Simulation summary

Q: What does DFT-PBEsol give for NiAs-type MoN (P63/mmc) (+0.5% uniaxial strain along [0001])?
A: The volume is 9.9 Å³ per atom.
Experimentally, unstrained MoN (P63mc) has a volume of 10.01 Å³/atom (diffraction).

Task: estimate the DFT-PBEsol result for the hafnium niobium nitride HfNbN₂ (#8) ((001) plane strained biaxially by -1%).
Answer: volume 10.8 Å³ per atom

Task: estimate the MACE-MPA-0 (machine-learned potential) result for the magnesium copper oxide Mg₂CuO₃ (#71) (uniaxial strain ε = +0.8% along [010]).
Answer: volume 9.7 Å³ per atom

Task: estimate the DFT-PBE result for Tm₃Mn₄Cd₄ intermetallic (#71).
Answer: volume 21.4 Å³ per atom

Task: estimate the MACE-MPA-0 (machine-learned potential) result for NaLiCr2F8 (Immm).
Answer: volume 12.8 Å³ per atom

Task: estimate the PBE+U result for YS₂VO₈ (#39).
Answer: volume 13.1 Å³ per atom

Task: estimate the PET-MAD-S 1.6 (machine-learned potential) result for fluorite-type NiSi₂ (at 12 gigapascals).
Answer: volume 12.1 Å³ per atom
Experimentally, NiSi2 (Fm-3m) at ambient pressure has a volume of 13.17 Å³/atom (diffraction).

Task: estimate the DFT-PBE result for HfTi₂Ni₃Sn₃ intermetallic (#44) (uniaxial strain ε = +1.6% along [001]).
Answer: volume 18.2 Å³ per atom

Task: estimate the GFN1-xTB (tight binding) result for Ge₂Si₅C (#25).
Answer: volume 19.7 Å³ per atom

Q: What does DFT-PBEsol give for Ti₂WAl₉ intermetallic (#123) (uniaxial strain ε = -2.4% along [001])?
A: The volume is 15.2 Å³ per atom.

Q: What does DFT-PBE give for the cesium lanthanum aluminum germanide CsLaAl₂Ge₂ (#25) ((001) plane strained biaxially by +1.2%)?
A: The volume is 28.5 Å³ per atom.

Task: estimate the DFT-PBE result for the tin oxide SnO₂ (#180).
Answer: volume 23.1 Å³ per atom
In the lab, SnO2 (P42/mnm) shows a volume of 11.91 Å³/atom (diffraction).

Q: What does PET-OMAD-S (machine-learned potential) give for B1 KBr?
A: The volume is 35.1 Å³ per atom.
Experiment gives it a volume of 35.94 Å³/atom (diffraction).

Q: What does PET-OMat-S+D3(BJ) (machine-learned potential) give for GaAl4P5 (R3m)?
A: The volume is 20.2 Å³ per atom.

Q: What does EAM (force field) give for fcc Cu?
A: The volume is 11.8 Å³ per atom.
In experiments on it, the volume is 11.81 Å³/atom (diffraction).

Task: estimate the PET-OMat-S+D3(BJ) (machine-learned potential) result for HfSi₅N₈ (#6).
Answer: volume 11.4 Å³ per atom

Q: What does DFT-PBEsol give for the silver lithium copper sulfide AgLiCuS₂ (#119)?
A: The volume is 15.6 Å³ per atom.

Task: estimate the DFT-PBEsol result for ordered InP₀.₄As₀.₆ (#160).
Answer: volume 27.1 Å³ per atom

Q: What does PET-OMat-S (machine-learned potential) give for NbMoCo₆ intermetallic (#187) (uniaxial strain ε = -3.6% along [112̄0])?
A: The volume is 11.6 Å³ per atom.

Task: estimate the PET-OMAD-S (machine-learned potential) result for ZnN2H4Se (P21).
Answer: volume 10.9 Å³ per atom

Task: estimate the DFT-PBE result for ordered CdS₀.₅Se₀.₅ (#160).
Answer: volume 27.9 Å³ per atom

Q: What does DFT-r2SCAN give for WAl₂ intermetallic (#65)?
A: The volume is 15.0 Å³ per atom.

Q: What does DFT-PBEsol give for W2MoCrN4 (P-3m1) (remark: doubtful)?
A: The volume is 9.5 Å³ per atom.

Q: What does MACE-MPA-0+D3(BJ) (machine-learned potential) give for 1T-SnS₂ ((0001) plane strained biaxially by -0.5%)?
A: The volume is 22.0 Å³ per atom.